Computed values

* ScAlN2 (P4/mmm), (110) surface, 4.3 Å film: r²SCAN (remark: doubtful: it includes the strain energy of another functional's geometry) surface energy σ 1.17 J/m²
* NiFe(10-10) surface (R-3m, rhombohedral), slab thickness = 3.6 Å: PBE net spin moment 1.82 μB per atom
* chalcopyrite cadmium germanium phosphide(110) surface (I-42d, tetragonal), slab thickness = 8.1 Å: PET-OMat-S (machine-learned potential) surface energy σ 0.59 J/m²
* MgCdS2 (P3m1): GLLB-SC calculated bandgap 3.56 eV
* AuTl2 (I4/mcm): PBE heat of formation -0.02 eV per atom
* Ru3Sb (Pm-3m, cubic): PBEsol N(E) within ~0.4 eV of EF 1.558 states/eV per atom
* D022 VNi3 (I4/mmm), (100) surface, 3.5 Å film: r²SCAN vacuum work function 4.87 eV
* InGaAlAs3(010) surface (Imm2, orthorhombic), slab thickness = 4.1 Å: PBE CBM depth below vacuum 3.67 eV
* GeSi2N4 (Imma, orthorhombic), Al_Ge, on 1 of 4 sublattice sites: r²SCAN (remark: doubtful: it includes the strain energy of another functional's geometry) ΔE_sub -1.75 eV
* rhombohedral KNbO3 (R3m), Ta substituting for Nb, 1 in 7: HSE06@PBE calculated largest gap near EF 4.105 eV, calculated HOMO-LUMO energy gap ΔEHL 4.105 eV
* WMo2(010) surface (Fmmm, orthorhombic), slab thickness = 11.1 Å: PBEsol N(E) within ~0.2 eV of EF 0.763 states/eV per atom
* HfSi5N8 (I-4, tetragonal), neutral V_N (next to 3 Si), 28-atom cell, chemical potentials of the pure elements: MACE-MPA-0 (machine-learned potential) defect formation enthalpy ΔHf 4.05 eV
* calcium chloride, (001) slab, roughly 10 Å in thickness, outermost Ca sites occupied by Mg: LDA CBM depth below vacuum 2.60 eV
* Y2ScAlN4 (P2/m, monoclinic): PET-OMat-S+D3(BJ) (machine-learned potential) heat of formation -1.67 eV per atom
* RuPd2NiGe2 (P-4m2, tetragonal), Cd_Pd, on 1 of 8 sublattice sites: PBEsol lattice parameter a 3.689 angstrom, c 6.351 angstrom, ⟨d⟩ from the doped site to its 13 NNs 2.949 angstrom, per-atom volume change ΔV/V0 2.074 %
* zinc telluride(110) surface, slab thickness = 10.9 Å: WC IP 5.21 eV; vs measured: ionisation energy 5.75 eV ((110) face)
* Heusler VMn2Al(110) surface, slab thickness = 6.2 Å: PBE (remark: doubtful) N(E) within ~0.2 eV of EF 0.934 states/eV per atom, spin polarisation of the electronic states near the Fermi level -23.07 %, maximum site-projected spin moment 2.666 Bohr magnetons
* BaCaRu2O6 (Fm-3m, cubic): PBE heat of formation -1.69 eV per atom
* BiSb3Se2Te4 (P1, triclinic), neutral Bi_Sb (site 1 of 3), cell size N_atoms = 30: PBE+D3 calculated HOMO-LUMO energy gap ΔEHL 0.131 eV
* TaSiC2 (P6_3mc, hexagonal), neutral V_Ta, cell size N_atoms = 32: LDA N(E) within ~0.4 eV of EF 0.276 states/eV per atom
* Ti2SiGe (P2_1/m, monoclinic): PBE N(E) within ~0.4 eV of EF 0.455 states/eV per atom
* InGaS3(11-20) surface (R3c, rhombohedral), slab thickness = 12.7 Å: PBEsol+D3 (remark: doubtful: the cells may differ in a second way, such as a distortion that only some of them made, so their differences needn't come from the stated change) IP 6.48 eV
* Re2S3Se (P3m1, trigonal): LDA calculated bandgap 0.00 eV
* RuCuAl4(100) surface (I422, tetragonal), slab thickness = 5.9 Å: r²SCAN vacuum work function 4.12 eV